Simulation summary

marcasite-type OsP2 in Pnnm, +1.6% uniaxial strain along [010], other dimensions held
functional: PBE
remark: doubtful
orientationally averaged electronic relative permittivity εr,∞: 18.26
n_avg (long-wavelength limit, mean over directions): 4.273

β-silicon nitride
functional: PBE+D3(BJ)
orientationally averaged electronic relative permittivity εr,∞: 4.250
experiment: electronic permittivity = 4

orthorhombic titanium orthosilicate in Cmmm, orthorhombic
functional: PBE
remark: doubtful
orientationally averaged electronic relative permittivity εr,∞: 5.747

monoclinic calcium bromide chloride in P2/m, monoclinic
functional: PBEsol
orientationally averaged electronic relative permittivity εr,∞: 3.065
n_avg (long-wavelength limit, mean over directions): 1.751

natisite-type lithium titanium silicate, +1.5% biaxial strain parallel to (001)
functional: PBEsol
orientationally averaged electronic relative permittivity εr,∞: 3.645
n_avg (long-wavelength limit, mean over directions): 1.909
ne − no: -0.057

tetragonal Ag1 I2 Tl1 in I4/mcm, tetragonal, -1% biaxial strain parallel to (001)
functional: PBEsol
remark: doubtful
orientationally averaged electronic relative permittivity εr,∞: 7.330
n_avg (long-wavelength limit, mean over directions): 2.707

aluminum arsenide
functional: PBE+D3(BJ)
orientationally averaged electronic relative permittivity εr,∞: 9.379
experiment: electronic permittivity = 8.5

3R-gallium(II) selenide
functional: PBE+D3(BJ)
remark: doubtful
orientationally averaged electronic relative permittivity εr,∞: 8.046
n_avg (long-wavelength limit, mean over directions): 2.837
experiment: GaSe (phase not stated): electronic permittivity = 7.443 (high frequency), refractive index = 3 (at 514 nm)

AlBN2 in R3m
functional: LDA
orientationally averaged electronic relative permittivity εr,∞: 4.824
n_avg (long-wavelength limit, mean over directions): 2.196
ne − no: -0.011

tetragonal Ba3 O9 Sn2 Zr1 in P4/mmm, tetragonal, (001) biaxial strain, ε∥ = +2.4%, ε⊥ = 0
functional: PBE
remark: doubtful
orientationally averaged electronic relative permittivity εr,∞: 5.094
n_avg (long-wavelength limit, mean over directions): 2.257

W3MoO8 in P-6m2
functional: r2SCAN
orientationally averaged electronic relative permittivity εr,∞: 8.645
n_avg (long-wavelength limit, mean over directions): 2.940

hexagonal LiO in P63/mmc, -1.5% biaxial strain in the (0001) plane
functional: LDA
orientationally averaged electronic relative permittivity εr,∞: 3.221
n_avg (long-wavelength limit, mean over directions): 1.795
ne − no: 0.346

hexagonal Cu1 Li1 S1 in P6₃/mmc, hexagonal, +2% biaxial strain parallel to (0001)
functional: r2SCAN
remark: doubtful
orientationally averaged electronic relative permittivity εr,∞: 7.236
n_avg (long-wavelength limit, mean over directions): 2.690

monoclinic Cd1 Mg2 O6 Zn3 in Cm, monoclinic, -2.25% [001] uniaxial strain, lateral dimensions fixed
functional: r²SCAN+D3(BJ)
orientationally averaged electronic relative permittivity εr,∞: 3.856
n_avg (long-wavelength limit, mean over directions): 1.964

orthorhombic Al1 As2 Ga2 P1 in Imm2, orthorhombic
functional: PBE
remark: doubtful
orientationally averaged electronic relative permittivity εr,∞: 11.60
n_avg (long-wavelength limit, mean over directions): 3.405

rhombohedral In1 N4 Sc1 Y2 in R3m, rhombohedral, (0001) biaxial strain, ε∥ = -4.5%, ε⊥ = 0
functional: PBEsol
remark: doubtful
orientationally averaged electronic relative permittivity εr,∞: 11.20
n_avg (long-wavelength limit, mean over directions): 3.347